GGA-PBE run on HfVN2 (P-6m2, #187) finished: mean density of states in a window of roughly ±0.2 eV centred on EF = 0.462 states/eV per atom, average band velocity magnitude at EF = 3.160 10⁵ m/s
GGA-PBEsol run on SrHfFe2Ga10 (Pmmm, #47) finished: mean density of states in a window of roughly ±0.4 eV centred on EF = 0.415 states/eV per atom
HSE06@PBE run on ordered Ba0.5Sr0.5Ga2Te4 (C2, #5) finished: theoretical Eg = 0.67 eV
rev-vdW-DF2 run on Sn2Ga2O5 (P-3m1, #164) finished: theoretical Eg = 0.00 eV
HSE run on wurtzite beryllium monoxide (P63mc, #186), +1.6% biaxial strain in the (10-10) plane finished: theoretical lowest direct band-gap energy E_dir = 9.171 eV; vs experiment: unstrained BeO (wurtzite, P63mc): band gap = 10.6 eV
GGA-PBE run on Ge2BiGa3Se8 (C222, #21) finished: volumetric mass density = 5.801 g/cm³, mean nearest-neighbor separation = 2.583 Å, cell parameter a = 7.979 Å, lattice parameter b = 10.74 Å, unit cell dimension c = 7.983 Å, mean bond length between the Ga site and its 6 nearest neighbours = 2.711 Å
GGA-PBEsol run on 24R-carborundum, +3% biaxial strain in the (0001) plane finished: theoretical Eg = 1.41 eV; vs experiment: unstrained SiC (24R, R3m): band gap = 2.73 eV (8 K, exciton energy gap)
PET-MAD-S 1.6+D3(BJ) (machine-learned potential) run on Ga2AlSb3 (Imm2, #44), at 1.5 GPa (remark: without LO-TO splitting) finished: highest optical phonon frequency at Γ = 332 cm-1